At the HSE06 level, a (110)-oriented chalcopyrite copper indium diselenide surface (8.3 Å thick film) shows an ionisation energy of 5.71 eV. In experiments on CuInSe2 (I-42d), the ionisation energy is 5.65 eV (single crystal, (011) face, photoelectron spectroscopy). According to RPBE, the (110) surface of zinc-blende AlAs (F-43m) (14.1 Å film) has an ionisation energy of 5.26 eV. In the lab, AlAs (F-43m) shows an ionisation energy of 6 eV. At the SCAN level, a (010)-oriented ordered Ge0.25Si0.75 surface (Pmc21, no. 26) (H-capped slab of thickness 20.1 Å) shows an ionisation energy of 4.51 eV. According to LDA, a (110)-oriented tin(II) sulfide surface (Pnma, no. 62) (7.5 Å thick film) has an ionisation energy of 5.37 eV. Experimentally, SnS (Pnma) has an ionisation energy of 4.71 eV (single crystal, 300 K, XPS). According to SCAN, the (110) surface of nantokite (cuprous chloride) (11.5 Å thick film) (remark: doubtful: the cells may differ in a second way, such as a distortion that only some of them made, so their differences needn't come from the stated change) has an ionisation energy of 5.54 eV. According to r2SCAN, a 2D sheet of 2H-tungsten telluride (2-layer) has an ionisation energy of 4.75 eV. According to vdW-DF-cx, a sheet of alpha-SnO (P4/nmm) (2 layers) has an ionisation energy of 4.67 eV. Experimentally, SnO (P4/nmm) has an ionisation energy of 4.65 eV (film, p-type, measured in air, photoelectron spectroscopy in air). According to r2SCAN, a (010)-oriented AlGa2N3 surface (Imm2, no. 44) (4.8 Å thick film) has an ionisation energy of 5.60 eV. At the PBE+rVV10L level, a (110)-oriented ordered Ba0.5Sr0.5O surface (P4/mmm, no. 123) (13.6 Å thick film) shows an ionisation energy of 3.13 eV. According to HSE06@PBE, a (010)-oriented TlAgTe surface (Pnma, no. 62) (4.8 Å thick film) has an ionisation energy of 4.29 eV. According to PBE, the (110) surface of HfSiO4 (I41/amd) (7.0 Å film) has an ionisation energy of 7.87 eV. According to RPBE+U, a (10-10)-oriented Zn3SSe2 surface (P63mc, no. 186) (10.3 Å thick film) has an ionisation energy of 5.81 eV. At the HSE06@PBE level, a (11-20)-oriented ordered AgCl0.5Br0.5 surface (R-3m, no. 166) (8.1 Å thick film) shows an ionisation energy of 6.84 eV. According to HSE06, a (001)-oriented TiGeO4 surface (P21/c, no. 14) (4.9 Å thick film) has an ionisation energy of 8.27 eV. According to LDA, a (11-20)-oriented GaBAsSb surface (R3m, no. 160) (7.6 Å thick film) has an ionisation energy of 5.08 eV. According to PBE+D3(BJ), a (11-20)-oriented Mg2SrN2 surface (P-3m1, no. 164) (3.6 Å thick film) has an ionisation energy of 2.55 eV.